DFT results

Compound; Symmetry; Case; Theory; Mean atomic volume [Å³ per atom]; experiment
V₆RuPd; Pm3̄, No. 200; -; SCAN; 13.4; -
YPSe4; P-1; at 1.5 GPa; HSE06+D3; 25.6; -
K2SbBr5; C2; -; MACE-MPA-0 (machine-learned potential); 45.2; -
InGa₄P₅; R3m, No. 160; -; SG4; 21.0; -
ScZn₃InO₆; R3m, No. 160; -; r2SCAN meta-GGA; 12.5; -
CaTa2O6; Imm2; -; r2SCAN meta-GGA; 13.0; CaTa2O6 (Pnma): volume = 12.41 Å³/atom (diffraction)
Mg₂Zr₂Ga; I4/mmm, No. 139; -; DFT (PBEsol); 20.5; -
Rh₂ZnAl; Fm3̄m, No. 225; -; DFT-LDA; 12.8; -
Ta₂NbWC₂; P3m1, No. 156; -; rSCAN; 13.5; -
CrP; Cmcm, No. 63; -; HSE06 hybrid DFT; 11.2; CrP (Pnma): volume = 12.47 Å³/atom (diffraction)
Ag₂Al₂S₃Te; C2, No. 5; -; WC; 22.7; -
Pt₂SSe; P4̄m2, No. 115; -; r2SCAN meta-GGA; 20.1; -